Computed values

| crystal | space group | case | functional | remark | computed energy band gap [eV] | measured |
|---|---|---|---|---|---|---|
| Rb2BaCa2HfO6 | C2/m | - | HSEsol | - | 4.38 | - |
| Mo$_{10}$Ru$_{15}$Ir$_{14}$Zn$_{21}$ | C2/m | no spin | r2SCAN meta-GGA | - | 0.00 | - |
| NaLaSe2 | C2/m | - | r2SCAN meta-GGA | - | 2.09 | - |
| Mg$_{46}$N$_{31}$H$_3$ | P1 | - | r2SCANh | - | 2.40 | - |
| K40Cu7AsO16Se8 | P1 | - | HSEsol | - | 1.28 | - |
| Cu$_8$AlTa$_{21}$Se$_{43}$ | P3 | - | r2SCAN+D4 | - | 0.00 | - |
| LiAuSc$_6$I$_{12}$ | R-3 | - | HSE06 hybrid DFT | - | 1.18 | - |
| In$_{16}$Ga$_{15}$Si$_2$P$_{31}$ | Pm | - | r2SCANh | - | 0.79 | - |
| Bi2OF4 | Cmcm | - | HSE06 hybrid DFT | - | 3.66 | - |
| PtTiS$_4$ | P4$_1$22 | - | HSE06 hybrid DFT | - | 1.37 | - |
| LiCu$_3$ZnSi$_2$S$_7$ | Cc | - | HSE06 hybrid DFT | - | 3.06 | - |
| Sr3TeO6 | P-1 | - | HSE06 hybrid DFT | - | 5.22 | - |
| TmMg$_2$ | P6$_3$/mmc | - | r2SCAN meta-GGA | 4f levels left out | 0.00 | - |
| Sr$_2$Bi$_3$O$_6$ | Amm2 | - | HSE06 hybrid DFT | - | 1.81 | - |
| CrB-type ScSi | - | - | DFT (PBEsol) | - | 0.00 | band gap = 0 eV (metallic, no gap) |
| CoNi$_2$Cu$_4$ | R-3m | - | r2SCAN meta-GGA | - | 0.00 | - |
| CdSb$_2$O$_6$ | P312 | - | HSE06 hybrid DFT | - | 3.00 | CdSb2O6 (P-31m): optical gap = 3.48 eV (at an unstated temperature, from a diffuse-reflectance Tauc plot, on a powder) |
| GaSb$_5$ | R3m | no spin | r2SCAN+rVV10 | - | 0.00 | - |
| Zn30PtTe24S5 | C2 | - | HSEsol | - | 1.46 | - |
| Cs$_2$PbW$_2$MoO$_{12}$ | C2 | - | HSE06 hybrid DFT | - | 3.79 | - |
| CuMg$_{28}$MnO$_{32}$ | P4/mmm | - | r2SCAN+U | - | 1.02 | - |
| Nb$_3$Cl$_7$ | Cmce | - | HSE06 hybrid DFT | - | 1.41 | - |
| GdO(OH) | P2$_1$/m | - | HSE06 hybrid DFT | - | 5.51 | - |
| Mo2Re3O2N8H5 | P3m1 | - | r2SCAN+rVV10 | - | 0.00 | - |